r²SCAN gives hexagonal NiS a theoretical minimum direct energy gap of 0.99 eV.

r²SCAN predicts that Ni₃AlO₃N (space group Pm-3m) has a formation energy per atom of -1.10 eV/atom.

PBEsol, at 300 K with vibrations gives delafossite LaCuO2 (space group R-3m) a PBEsol volume at 300 K including vibrational effects of 17.79 Å^3/atom. As measured, LaCuO2 (R-3m) has a volume of 18.10 Å³/atom (diffraction).

r²SCAN gives HfZn3 (space group Pm-3m) a formation energy per atom of -0.22 eV/atom.

DD-r2SCANH gives Li₂MgSiO₄ (space group Pc) a DD-r2SCANH minimum direct gap minus fundamental gap of 0.15 eV.

r²SCAN gives UBeSi (space group P63/mmc) a net magnetization of 0.00 μ_B/atom.

r²SCAN predicts that ZrVSe₂ (space group P2₁/m) has a density of 6.42 g/cc, a ΔE vs. competing phases of 84 meV atom⁻¹, a cohesive energy of 5.08 eV/atom and a total DOS at the Fermi energy of 0.19 per eV per atom.

r2SCAN+rVV10 predicts that NbOTe (space group P4/nmm) has a ferromagnetic stabilization energy relative to the lowest competing magnetic order of -8.1 meV per magnetic atom.

r²SCAN gives KFeIrF7 (space group Imma) a maximum atomic magnetic moment μ_max of 3.88 μB, a saturation magnetic polarisation Js of 0.00 T and a ferromagnetic stabilization energy relative to the lowest competing magnetic order of -38 meV per magnetic atom.

r²SCAN gives Cs₃RhF₆ (space group C2/m) a density of 4.80 g/cc and a cohesive energy of 3.89 eV/atom.

HSE06 predicts that YInSe₂ (space group R-3m) has a theoretical band-gap energy of 1.17 eV.

r2SCAN+rVV10 gives Cs₂PoTeO₆ (space group Fm-3m) a compression modulus of 134 GPa.

r²SCAN gives CuMnWTe₄ (space group P-42c) a maximum atomic magnetic moment μ_max of 4.06 μB, a saturation magnetic polarisation Js of 0.00 T and a ferromagnetic stabilization energy relative to the lowest competing magnetic order of -10 meV per magnetic atom.

r²SCAN gives Rb₄CoH₆ (space group Im-3m) a density of 2.55 g/cc, a cohesive energy of 2.16 eV/atom and a total DOS at the Fermi energy of 0.17 per eV per atom.

HSE06 predicts that double perovskite Ba₂LuNbO₆ has a theoretical band-gap energy of 4.59 eV.

r²SCAN predicts that ThRu₄P₁₂ (space group Im-3) has a density of 6.36 g/cc, a ΔE vs. competing phases of -16 meV atom⁻¹ and a cohesive energy of 5.00 eV/atom.